Sr3PbGa2Ta2O12 [R-3], (11-20) surface / r²SCAN / surface energy 1.31 J/m²
Rb2NiAs2 [Cmcm] / r²SCAN / formation energy -0.52 eV per atom
IrB6O12 [R-3] / HSE / computed least direct gap 2.18 eV / computed band gap with spin-orbit coupling 1.99 eV
ZrW2O8 (zirconium tungstate) [P21/m] / r²SCAN+rVV10 / computed band gap 0.00 eV; vs observed: ZrW2O8 (P213): band gap 4.0 eV
K2MgSiTe2Se2 [P-421m] / r²SCAN+rVV10 / computed band gap 2.09 eV
HfTi2C2 [P-3m1], hydrogen interstitial (H_{i}) / r²SCAN / binding energy of one added H atom 0.81 eV / volume that one added H atom takes up 0.4 Å³ / change of the cell's net moment with one H atom added 3.17 μB
Ta4Ag [C2/m] / r²SCAN / density 15.40 g/cm³ / cohesive energy 6.91 eV/atom / states at Fermi level 0.97 per eV per atom
PbHfO3 (lead hafnate) [Pbam] / r²SCAN+rVV10 / shear modulus 81 GPa / Young's modulus 205 GPa
MgTc2O8 [P-3m1], neutral vacancy on the oxygen sublattice (V_{O}), oxygen chemical potential at its upper limit / r²SCAN / formation energy 3.49 eV
Ba2NbO4 [I4/mmm] / r²SCAN / formation energy -3.02 eV per atom
AlMo3Si2ON8H3 [Cm], (111) surface / r²SCAN+rVV10 (remark: may be polar) / surface energy 3.08 J/m²
Hf3Zr2TaC4N2 [Pmma] / GGA-PBEsol / bulk modulus 272 GPa
K2Y3BO4N2 [R-3m] / an estimate of Ce³⁺'s light (PBEsol ΔSCF and a learned potential's force constants, scaled to measurement) / estimated energy of Ce³⁺'s 5d-4f emission 2.26 eV
Ti3P-type Ta3Si, Ru in dilute solid solution / r²SCAN / heat of solution of Ru on Si's site 0.28 eV / heat of solution of Ru on Si's site at saturation 1.53 eV / change of volume by one atom of Ru on Si's site 3.6 Å³ / binding energy of Ru on Si's site with a vacancy 0.26 eV
Ga3Te2S [Cmcm] / optB86b-vdW / formation energy -0.43 eV per atom
KNbTeO6 [P41] / r²SCAN / volume 15.2 Å³ per atom
Y2O2(SO4) (yttrium oxysulfate) [C2/c] / r²SCAN / density 4.79 g/cm³ / energy above competing phases -56 meV/atom / cohesive energy 6.09 eV/atom
Sc2W5B7 [Cmcm], (131) surface / r²SCAN / surface energy 2.92 J/m²
TlGa2(BO3)3 [P-3c1] / G₀W₀@r²SCAN / computed band gap by G0W0 4.70 eV
Ti5AlGeSi8 [Amm2] / r²SCAN / bulk modulus 133 GPa
Ba16OsW7O40 [Cm] / r²SCAN / density 7.31 g/cm³ / energy above competing phases 0 meV/atom / cohesive energy 6.15 eV/atom
NiV2O6 (nickel metavanadate) [Pmma] / r²SCAN+U / volume 13.0 Å³ per atom; vs observed: NiV2O6 (P-1): volume 10.88 Å³/atom (diffraction)
Fr6AlSb3 [P21/m] / r²SCAN+rVV10 / formation energy -0.56 eV per atom
V14Mo14O76Te [P1] / r²SCAN+rVV10 / density 3.95 g/cm³ / energy above competing phases 76 meV/atom / cohesive energy 5.75 eV/atom
Zr2VAl3 [R-3m], (02-21) surface / r²SCAN / surface energy 1.93 J/m²
Ni3Mn3(AsO4)4 [R32] / r²SCAN+U / shear modulus 58 GPa / Young's modulus 153 GPa
Mg9PdSi10P20 [P1], neutral Mg vacancy, Mg-rich / r²SCAN / formation energy 3.96 eV
Ga15Si2N15 [R3m] / HSE / computed band gap 1.56 eV
Sr4Ca3Pd17 [P-43m] / r²SCAN / formation energy -0.60 eV per atom
NiV3O6 [Ia-3], (211) surface / r²SCAN / surface energy 1.31 J/m²
K3Gd3O5NH [C2/m], (111) surface / r²SCAN / surface energy 0.59 J/m²
La3O [I4/mmm] / r²SCAN / volume 28.3 Å³ per atom